| Formula | Symmetry | System | Theory | Volume [Å³/atom] | observed |
|---|---|---|---|---|---|
| LaInGe | #194 | - | PBEsol | 25.3 | - |
| B2 MgAg | Pm-3m | - | LAK | 19.0 | volume 16.85 Å³/atom (diffraction) |
| HfTi2C3 | #164 | - | r²SCAN | 10.9 | - |
| hcp Re | P63/mmc | -3% biaxial strain in the (10-10) plane | PET-MAD-S 1.6 (machine-learned potential) | 14.1 | unstrained Re (P63/mmc): volume 14.71 Å³/atom (diffraction) |
| Y2PS | #123 | - | PBEsol | 21.2 | - |
| CaMg2Bi2 | #164 | 1 GPa | LDA | 27.7 | CaMg2Bi2 (P-3m1) at ambient pressure: volume 29.57 Å³/atom (173 K, diffraction) |
| ZnO | F-43m | +1% biaxial strain in the (001) plane | r²SCAN | 11.9 | unstrained ZnO (P63mc): volume 11.90 Å³/atom (298 K, diffraction) |
| L12 TaIr3 | Pm-3m | - | SCAN | 14.3 | volume 14.70 Å³/atom (diffraction) |
| In2NAs | #115 | - | MACE-MPA-0 (machine-learned potential) | 21.8 | - |
| LuAu2 | #139 | - | LDA | 18.8 | - |
| Nb (niobium metal) | - | - | PBEsol | 17.5 | volume 18.56 Å³/atom (diffraction) |
| rock-salt barium sulphide | #225 | +0.8% (001) biaxial strain | PBEsol | 32.4 | unstrained BaS (Fm-3m): volume 32.58 Å³/atom (diffraction) |